Simulation summary

W2AlInO8 in C2/c was studied in DFT (PBEsol), where its volume per atom equals 11.1 A^3/atom.

A sheet of GeS in P3m1 (3 layers) was studied in hybrid DFT (HSE06) (remark: doubtful), where its ionisation energy equals 6.68 eV. In the lab, GeS (orthorhombic layered, Pnma) shows an ionisation energy of 5.74 eV (XPS).

Within PET-OMAD-S (machine-learned potential), a neutral B-on-As antisite in Nb5B2As in Fmmm (32-atom cell, from the pure elements) is found to have a defect formation enthalpy ΔH_f of 1.24 eV.

Within TM, CsNa2TaS4 in I-42m is found to have an electron effective mass m* of 1.04 m_0.

Within DFT (r2SCAN), Pt₃TiNi₂Al₉ in R3 is found to have a DOS near E_F (about ±0.4 eV) of 0.393 states/eV per atom and a mixing energy relative to PtNiAl₃ and PtTiAl₃ in the P3m1 structure of 69.52 meV atom⁻¹.

The (101) surface of Nb₅Ga₃ in I4/mcm (11.3 Å film) was studied in r²SCAN+SOC, where its work function Φ equals 4.01 eV.

Within hybrid DFT (HSE06), Rb2PoCl6 in I4/m is found to have a volume per atom of 33.1 A^3/atom.

The (112̄0) surface of PdNi in P3m1 (7.9 Å film) was studied in HISS (remark: doubtful: the run may have ended in a false, metastable or unconverged electronic or spin state), where its magnetic moment equals 0.53 μ_B/atom.

The (110) surface of Ti₃Nb₂Ru₅ in P2/m (8.4 Å film) was studied in DFT (PBEsol), where its surface energy γ equals 2.87 J/m2.

Within DFT (PBEsol), a (11-20) film of BaPdP (about 8 Å thick (on the ordered crystal's own axes), with La for the outermost Ba) is found to have a work function Φ of 3.82 eV.

A Ge-for-Si substitution (site 1 of 2) in TaSiC₂ in Cm (1 in 12) was studied in OFR2 (remark: doubtful: it includes the strain energy of another functional's geometry), where its ΔE_sub equals 1.30 eV.

RhAuCuZn in F4̄3m was studied in PET-OMAD-S (machine-learned potential), where its G_VRH equals 37.09 GPa, its isotropic Young's modulus in the Voigt–Reuss–Hill (VRH) scheme equals 103.9 GPa, its elastic stiffness constant C11 equals 182.6 GPa, its elastic stiffness constant C12 equals 171.4 GPa, its elastic stiffness constant C44 equals 98.39 GPa and its Hill-averaged Poisson ratio equals 0.401.

A neutral vacant B site in Na₃BS₃ in C2/c (28-atom cell) was studied in vdW-DF-cx (remark: doubtful), where its net spin magnetisation per cell equals 0.500 μB and its largest local spin magnetic moment μ_spin equals 0.205 μB.

Within hybrid DFT (HSE06), the (010) surface of Ag2GeS3 in P21/c (9.7 Å film) is found to have a computed bandgap of 2.61 eV. As measured, bulk Ag2GeS3 (Cmc21) has a band gap of 1.98 eV (optical absorption edge).

Within DFT (r2SCAN), a Cd-for-In substitution in InGa₃N₂Sb₂ in C2 (1 in 4) is found to have a ΔE_sub of 0.62 eV.

Within DFT (r2SCAN), the (010) surface of La4RuIr in Cmmm (14.2 Å film) is found to have a DOS near E_F (about ±0.2 eV) of 0.716 states/eV per atom.

Within OFR2, Ti₁₂InSn₃ in Pmmm is found to have a DOS near E_F (about ±0.4 eV) of 1.476 states/eV per atom.

The (010) surface of La₂PtSn₂ in C2/m (4.6 Å film) was studied in DFT (PBEsol), where its work function Φ equals 2.93 eV.

Within hybrid DFT (HSE06), LiFePb₂O₆ in C2/c (remark: not the ground state) is found to have a computed bandgap of 1.63 eV.

Within hybrid DFT (HSE06), the (001) surface of ordered Ga₀.₂Al₀.₈N in Immm (7.2 Å film) is found to have a surface energy γ of 3.52 J/m2.

The (110) surface of AuAg5 in P4/mmm (6.1 Å film) was studied in AM05, where its surface energy γ equals 1.26 J/m2.

The (112̄0) surface of Rb₂NaIrCl₆ in P3̄m1 (14.0 Å film) was studied in DFT (PBEsol), where its electron affinity χ equals 3.50 eV.

Within DFT (PBEsol), BeCdSe₂ in I4̄2d is found to have a computed width of the largest electronic gap close to E_F of 1.782 eV and a computed gap between the highest occupied and lowest unoccupied levels of 1.782 eV.

The (100) surface of RbSr₂TaO₅ in Immm (8.0 Å film) was studied in DFT (r2SCAN), where its computed bandgap equals 2.93 eV.